Simulation summary

## α-krypton(II) fluoride (No. 139), under 1.5 GPa pressure
HSE06+D3 results
a-axis length: 4.062 Å
lattice constant c: 6.469 Å
mass density: 3.790 g/cm3
avg. NN distance rNN: 1.875 Å
shortest Kr–neighbor distance in the first coordination shell: 1.875 Å
d_max from Kr to its first coordination shell: 1.875 Å
experiment: KrF2 (I4/mmm) at ambient pressure: a = 4.179, c = 6.489 Å (single crystal, 148 K, single-crystal X-ray diffraction); KrF2 (solid) at ambient pressure: density 3.22 g/cm³

## tetragonal CdAgPS₄ (No. 82)
r2SCAN meta-GGA results
a-axis length: 5.994 Å
lattice constant c: 9.520 Å
mass density: 3.685 g/cm3
avg. NN distance rNN: 2.190 Å